Simulation summary

We ran r²SCAN+rVV10 on Ba2TaO4 (space group I4/mmm) (-1.6% uniaxial strain along [001]) and found that its volume is 16 Å³ per atom.
Experiment gives unstrained SmScSi (I4/mmm) a = 4.255, c = 15.56 Å (diffraction). When SmScSi (samarium scandium silicide) (space group No. 139) (-1.2% biaxial strain in the (100) plane) is calculated with PBEsol, the unit-cell edge length c is 15.49 Å, the D_calc is 5.337 g/cm3, the average nearest-neighbor distance ⟨d_NN⟩ is 2.920 Å, the min. Sm–1NN distance is 3.111 Å, the maximum distance from Sm to its first-shell neighbors is 3.742 Å and the relative change in the (100) interplanar spacing is 1.034 %.